{"formula": "BiGaO3", "sg": "R3c", "xc": "DFT-r2SCAN", "electronic permittivity": 5.51, "ionic permittivity": 32.4, "refractive index": 2.35, "birefringence": 0.066, "reflectance below the gap": 0.162, "electronic polarisability [Å³ per formula unit]": 8.69}
{"formula": "Ca3(PO4)2", "sg": "R-3m", "xc": "DFT-HSE06", "electronic permittivity": 2.93, "refractive index": 1.71, "birefringence": 0.021, "reflectance below the gap": 0.069, "electronic polarisability [Å³ per formula unit]": 13.8, "observed": "refractive index 1.706 (at 589 nm, along c, immersion method); Ca3(PO4)2 (α, P21/c): size of the birefringence 0.003"}
{"formula": "α-CrPO4", "xc": "r²SCAN+U and HSE06", "electronic permittivity": 3.16, "ionic permittivity": 3.04, "refractive index": 1.78, "birefringence": 0.081, "reflectance below the gap": 0.078, "electronic polarisability [Å³ per formula unit]": 7.11}
{"formula": "BiIn2Se4", "sg": "P4/nnc", "xc": "r²SCAN and r²SCAN+rVV10", "electronic permittivity": 7.87, "ionic permittivity": 8.79, "refractive index": 2.80, "birefringence": 0.047, "reflectance below the gap": 0.225, "electronic polarisability [Å³ per formula unit]": 34.7}
{"formula": "MgCd3O4", "sg": "Cmmm", "xc": "DFT-r2SCAN", "electronic permittivity": 4.96, "ionic permittivity": 13.7, "refractive index": 2.23, "birefringence": 0.011, "reflectance below the gap": 0.145, "electronic polarisability [Å³ per formula unit]": 13.3}
{"formula": "Ti(SeO3)2", "sg": "P21/c", "xc": "DFT-HSE06", "electronic permittivity": 3.98, "refractive index": 2.00, "birefringence": 0.206, "reflectance below the gap": 0.110, "electronic polarisability [Å³ per formula unit]": 15.1}
{"formula": "GaAlO3", "sg": "Pna21", "xc": "DFT-HSE06", "electronic permittivity": 3.34, "refractive index": 1.83, "birefringence": 0.029, "reflectance below the gap": 0.086, "electronic polarisability [Å³ per formula unit]": 4.98}
{"formula": "AgFeP2O7", "sg": "P21/c", "xc": "DFT-HSE06", "electronic permittivity": 3.30, "refractive index": 1.82, "birefringence": 0.024, "reflectance below the gap": 0.084, "electronic polarisability [Å³ per formula unit]": 13.6}
{"formula": "PbAs2O4", "sg": "P21/c", "xc": "DFT-HSE06", "electronic permittivity": 3.86, "refractive index": 1.97, "birefringence": 0.083, "reflectance below the gap": 0.106, "electronic polarisability [Å³ per formula unit]": 14.2}
{"formula": "CaCuAs", "sg": "P63/mmc", "xc": "DFT-r2SCAN", "electronic permittivity": 12.6, "ionic permittivity": 8.13, "refractive index": 3.55, "birefringence": 0.492, "reflectance below the gap": 0.315, "electronic polarisability [Å³ per formula unit]": 11.3}
{"formula": "FeTi4(PO4)6", "sg": "P-1", "xc": "DFT-HSE06", "electronic permittivity": 3.35, "refractive index": 1.83, "birefringence": 0.022, "reflectance below the gap": 0.086, "electronic polarisability [Å³ per formula unit]": 46.2}
{"formula": "Ba2CuO2F2", "sg": "I4/mmm", "xc": "DFT-HSE06", "electronic permittivity": 3.51, "refractive index": 1.87, "birefringence": 0.212, "reflectance below the gap": 0.092, "electronic polarisability [Å³ per formula unit]": 12.2}
{"formula": "Sr2YRuO6", "sg": "P21/c", "xc": "DFT-HSE06", "electronic permittivity": 4.77, "refractive index": 2.18, "birefringence": 0.017, "reflectance below the gap": 0.138, "electronic polarisability [Å³ per formula unit]": 18.2}
{"formula": "Cu2As4S3Cl2", "sg": "P21/m", "xc": "r²SCAN and r²SCAN+rVV10", "electronic permittivity": 6.58, "ionic permittivity": 2.28, "refractive index": 2.57, "birefringence": 0.227, "reflectance below the gap": 0.193, "electronic polarisability [Å³ per formula unit]": 37.8}
{"formula": "Ba2Ag(BO3)2", "sg": "C2/m", "xc": "DFT-HSE06", "electronic permittivity": 4.15, "refractive index": 2.04, "birefringence": 0.646, "reflectance below the gap": 0.117, "electronic polarisability [Å³ per formula unit]": 19.3}
{"formula": "Ca2ZnP2", "sg": "Cmc21", "xc": "DFT-r2SCAN", "electronic permittivity": 8.39, "ionic permittivity": 7.52, "refractive index": 2.90, "birefringence": 0.056, "reflectance below the gap": 0.237, "electronic polarisability [Å³ per formula unit]": 18.7}